Task: estimate the MACE-MPA-0 (machine-learned potential) result for CaAg2SnSSe3 (P1).
Answer: VRH shear modulus G 8.98 GPa, Young's modulus E in the Hill approximation 23.91 GPa, ν_H 0.331, longitudinal acoustic velocity (polycrystalline average) 2.668 km/s, polycrystalline shear wave velocity 1.342 km/s and θ_D from the mean sound velocity 149.8 K

In experiments on unstrained CoSn2 (I4/mcm), the volume is 18.42 Å³/atom (diffraction).
Task: estimate the optB88-vdW result for tetragonal CoSn₂ (cobalt distannide) (I4/mcm, tetragonal) (uniaxial strain ∥ [001]: -0.75%).
Answer: volume 19.0 Å³ per atom

Q: What does r2SCAN meta-GGA give for TlSe-type InGaTe2 (I4/mcm) (remark: doubtful: the gap is so narrow that the bands may be crossed or inverted)?
A: The calculated lowest direct bandgap is 0.063 eV.

Task: estimate the MACE-MPA-0 (machine-learned potential) result for tetragonal FeIr₂Al₄ (I4/mmm, tetragonal) (remark: without LO-TO splitting).
Answer: highest optical phonon frequency at Γ 372 1/cm

Task: estimate the r2SCAN meta-GGA result for rhombohedral Mo₆Al₇ (R-3m, rhombohedral) (uniaxial strain ∥ [0001]: +2%).
Answer: ⟨ε_⊥⟩ -0.403 %

Experiment gives BiF3 (phase not stated) at ambient pressure a refractive index of 1.74 (at 589 nm).
Q: What does HSE06+BSE give for hexagonal BiF₃ (bismuth fluoride) (P6₃/mmc, hexagonal) (pressure: 2.5 GPa)?
A: The electron–hole binding energy of the lowest direct excitonic state is 0.783 eV, the energy of the first bright exciton is 6.089 eV, the strong-absorption edge at α = 10 × 10⁴ cm⁻¹ is 5.861 eV, the reflectivity at 589 nm is 12.35 % and the refractive index n (λ = 589 nm) is 2.084.

Q: What does GGA-PBEsol give for orthorhombic SrCu₂SiTe₄ (I222, orthorhombic) (remark: doubtful: it relaxed to a cell whose proportions differ from the given one's by over 8%)?
A: The volume is 27.6 Å³ per atom.

Task: estimate the HSE06 hybrid DFT result for Cd2YPt (Cmcm) (remark: doubtful: it includes the strain energy of another functional's geometry).
Answer: enthalpy of formation -0.75 eV/atom

Task: estimate the HISS result for rhombohedral Pt₃Au₂Ga₂ (R-3m, rhombohedral).
Answer: θ_D from the mean sound velocity 183.7 K

Task: estimate the PBEsol+SOC result for Fe3Al2Si (P-3m1).
Answer: net spin moment 0.15 μB/atom

Task: estimate the GGA-PBEsol result for monoclinic ordered GaSb₀.₂₅As₀.₇₅ (Cm, monoclinic).
Answer: volume 24.1 Å³ per atom

Measurements on unstrained CdSnO3 (Pnma) find a band gap of 3.0 eV (powder).
Q: What does r2SCAN meta-GGA give for CdSnO3 (R-3c) (-2% biaxial strain in the (0001) plane)?
A: The calculated lowest direct bandgap is 1.657 eV.